DFT results

## Cs4PbCTe [R3m, #160]
PET-OMat-S+D3(BJ) (machine-learned potential) results
lowest optical phonon at the zone centre (negative if imaginary): -27.01 cm⁻¹

## Zn4S3Se [P3m1, #156], under 1.5 GPa
PBEsol results
lowest optical phonon at the zone centre (negative if imaginary): 46.26 cm⁻¹

## yttrium lutetium aluminum oxide YLuAl2O6 [I-42m, #121], under 15 GPa
PBE results
lowest optical phonon at the zone centre (negative if imaginary): -183.3 cm⁻¹

## intermetallic NiCdCuAl [F-43m, #216]
MACE-MPA-0 (machine-learned potential) results
lowest optical phonon at the zone centre (negative if imaginary): 121.9 cm⁻¹

## hexagonal La2O2S, biaxial ε∥ = +1.2%, (10-10) plane
PBEsol results
lowest optical phonon at the zone centre (negative if imaginary): 102.1 cm⁻¹
mean electronic relative permittivity: 5.365
long-wavelength refractive index (mean over directions): 2.316
measured: unstrained La2O2S (P-3m1): electronic permittivity 4.67, refractive index 2.21

## ZnAg2Sn [Fm-3m]
PBEsol results
lowest optical phonon at the zone centre (negative if imaginary): 77.47 cm⁻¹

## KO4Cl [F-43m, #216]
PBE results
lowest optical phonon at the zone centre (negative if imaginary): -85.47 cm⁻¹
mean electronic relative permittivity: 2.043

## AlNbO4 [P21/c]
SevenNet-0 (machine-learned potential) results
lowest optical phonon at the zone centre (negative if imaginary): -199.0 cm⁻¹

## PbZn5SeTe5 [P3m1]
PET-MAD-S 1.6 (machine-learned potential) results
lowest optical phonon at the zone centre (negative if imaginary): -27.12 cm⁻¹

## SnGeSi2O8 [Cmmm, #65]
r2SCAN results
lowest optical phonon at the zone centre (negative if imaginary): 165.7 cm⁻¹

## lead mercury sulfide PbHg4S5 [Imm2, #44]
PET-OMat-S (machine-learned potential) results
lowest optical phonon at the zone centre (negative if imaginary): 19.55 cm⁻¹

## GaAl2As3 [I-4m2], +2% biaxial strain in the (001) plane
PBE results
lowest optical phonon at the zone centre (negative if imaginary): 80.50 cm⁻¹